HfWTi2O8 in Cmm2, no. 35 by SCAN → net magnetization 0.17 μB/atom
Hf3NbN4 in R-3m, no. 166 by PET-OMat-S (machine-learned potential) → ΔEf -1.61 eV per atom
In3GaTe2Se2 in P3m1, no. 156, [1-100] axis strained uniaxially by -0.5% by LDA → atomic volume 30.3 Å³/atom
Ga6N5P in Cm, no. 8, +4.5% (001) biaxial strain by GFN1-xTB (tight binding) → strain energy Es 26.17 meV/atom, average in-plane stress (tensile positive) 6.065 GPa
MgZnAsCl, nanosheet, +0.5% in-plane biaxial strain by PBE → mean nearest-neighbour (NN) spacing 2.514 Å, height difference Δz between the highest and lowest atoms 3.576 Å, shortest Mg–neighbor distance in the first coordination shell 2.640 Å, longest center-to-vertex distance in the Mg coordination polyhedron 3.287 Å
Cd2FeNi3O8 in R-3m, no. 166 by PBE+U → atomic volume 11.8 Å³/atom
VWO5 in I4mm, no. 107 by CHGNet 0.3.0 (machine-learned potential) → lowest ω_opt(Γ) (< 0 if imaginary) -216.2 1/cm
pyrite-type MgTe2, +1.5% (111) biaxial strain by HSE06@PBE → theoretical Eg (direct) 1.833 eV
lonsdaleite (C) by PET-MAD-S 1.6+D3(BJ) (machine-learned potential) → atomic volume 5.6 Å³/atom [expt.: volume 5.56 Å³/atom (diffraction)]
Li2TaNbO6 in R-3, +1% biaxial strain in the (10-10) plane by HSE06@PBE → theoretical energy band gap 4.66 eV
In4Si3O12 in I-43d, no. 220, with the lattice vectors of Bi4Si3O12 by PBE → theoretical energy band gap 0.75 eV
MgGeO3 in C2/m, no. 12 by r²SCAN+D3(BJ) → electron band mass 0.36 m_e
HfNb3O8 in Immm by r2SCAN → ρ_calc 6.742 g/cc, mean nearest-neighbour (NN) spacing 2.024 Å, unit cell dimension a 6.056 Å, lattice parameter b 6.826 Å, cell parameter along the c axis 6.974 Å, average of the 6 shortest interatomic distances from the Nb site 2.053 Å
YGaN2 in R-3m by GW (G0W0@PBE) → theoretical energy band gap 2.26 eV
Sc4InN5 in I4/mmm by PBE → atomic volume 11.9 Å³/atom
Co2CuAl in P-6m2, no. 187 by MACE-MPA-0 (machine-learned potential) → lowest ω_opt(Γ) (< 0 if imaginary) 97.27 1/cm
Ag4VO4 in I-4, no. 82, +0.5% (100) biaxial strain by PBE (remark: doubtful) → electronic DOS in a window of about ±0.2 eV centered on the Fermi energy 0.194 states/eV per atom
RuO2 in P42/mnm, no. 136, -1.2% (001) biaxial strain by PBEsol → atomic volume 10.1 Å³/atom [expt.: unstrained RuO2 (P42/mnm): volume 10.45 Å³/atom (diffraction)]
rhombohedral perovskite LaCrO3 by PBE+U → largest on-site spin moment 2.578 μB [expt.: LaCrO3 (Pnma): ordered moment 2.45 μB (for Cr, 4.2 K)]
In2GaNAs2 in Imm2, no. 44 by SevenNet-0 (machine-learned potential) → bulk elastic modulus 52 GPa
TiNbGa2 in Pmmm, no. 47, -0.75% (001) biaxial strain by LDA → unit cell dimension a 2.767 Å, lattice parameter b 3.891 Å, cell parameter along the c axis 5.574 Å, ρ_calc 7.754 g/cc, mean nearest-neighbour (NN) spacing 2.738 Å, shortest Ga–neighbor distance in the first coordination shell 2.719 Å
MgZn3O4 in Pmm2, no. 25, +1.5% equibiaxial strain in (001), other strain components zero by MACE-MPA-0+D3(BJ) (machine-learned potential) → strain energy Es 4.706 meV/atom, average in-plane stress (tensile positive) 4.002 GPa
K2Hg3Ge2Se8 in C2, no. 5, with the lattice vectors of K2Hg3Ge2S8 by PBE → mean nearest-neighbour (NN) spacing 2.515 Å, average distance from the Se site to the atoms in its nearest-neighbour shell 2.456 Å
TaW2Mo2C5 in P-6m2, no. 187 by PET-OMat-S (machine-learned potential) → Hill-averaged shear modulus GH 222.8 GPa, Young's modulus (Voigt–Reuss–Hill average) 549.4 GPa, ω_max(Γ) of the simulation cell 735.5 1/cm, configurational energy relative to the ordered P3m1 structure containing 7% unlike pairs -0.191 meV/atom, Hill-averaged Poisson ratio 0.233, vL (polycrystal) 7.175 km s⁻¹